Calculations on WScN₃ (space group Pna2₁, orthorhombic) with r2SCAN yield a formation energy of -1.10 eV per atom. With r2SCAN, we obtain for ZrMgF₆ (space group R-3, rhombohedral) a bulk modulus of 10 GPa. Calculations on Zr₂As (space group C2/m, monoclinic) with r2SCAN yield a formation energy of -0.93 eV per atom. Experiment gives KH2PO4 (tetragonal paraelectric, I-42d) a band gap of 7.6 eV. With an optimally tuned hybrid, we obtain for ferroelectric KDP (KH₂PO₄) a calculated band gap of 10.04 eV. With r2SCAN, we obtain for CuK₃O₂ (space group I4/mmm, tetragonal) a formation energy of -1.16 eV per atom. With HSE06, we obtain for K3AuO (space group Pm-3m) a calculated least direct gap of 1.52 eV. With PBEsol+DMFT at 600 K, paramagnetic, we obtain for CuFeO₅P (space group C2/c, monoclinic) (double counting: following, kelvin: 600) a paramagnet's gap by DMFT of 3.1 eV, a paramagnet's largest lasting local moment along one axis by DMFT of 4.7 μB and a largest instantaneous local moment along one axis by DMFT of 4.76 μB. Calculations on SnBaGe₃O₉ (space group P-6c2, hexagonal) with r2SCAN+rVV10 yield a calculated least direct gap of 3.82 eV. With r2SCAN, we obtain for Tl₂Pt₃ (space group P6₃/mmc, hexagonal) a magnetic moment of 0.00 μB per atom. With r2SCAN+U+rVV10, we obtain for Mn₂TbSmO₆ (space group Pmc2₁, orthorhombic) a volume of 11.5 Å³ per atom. Calculations on Ir₄SrKSi₄ (space group P4/mmm, tetragonal) with r2SCAN yield a density of 8.85 g/cm³, an energy above competing phases of 8 meV/atom, a cohesive energy of 5.75 eV/atom and a states at Fermi level of 0.22 per eV per atom. With r2SCAN, we obtain for SnBeYb (space group P6₃mc, hexagonal) a volume of 20.6 Å³ per atom. Calculations on Ta₂Hf₂Mg₃S₈ (space group Cm, monoclinic) with PBEsol yield a magnetic moment of 0.00 μB per atom. In the lab, CrCoO4 (Cmcm) shows a volume of 11.92 Å³/atom (diffraction). With r2SCAN+U, we obtain for CrCoO₄ (space group Cmmm, orthorhombic) a volume of 9.0 Å³ per atom. Calculations on CoTlCl₃ (space group Pnma, orthorhombic) with HSE06 yield a magnetic moment of 0.60 μB per atom. Calculations on RuKS₂ (space group C2/c, monoclinic) with the learned potential PET-MAD, at its own relaxed structure and not DFT's yield a volume in a learned potential, at its own relaxed structure of 24.43 Å³ per atom, a formation energy in a learned potential, at its own relaxed structures of -0.794 eV per atom and an energy above rivals in a learned potential, at its own relaxed structures of 75 meV per atom.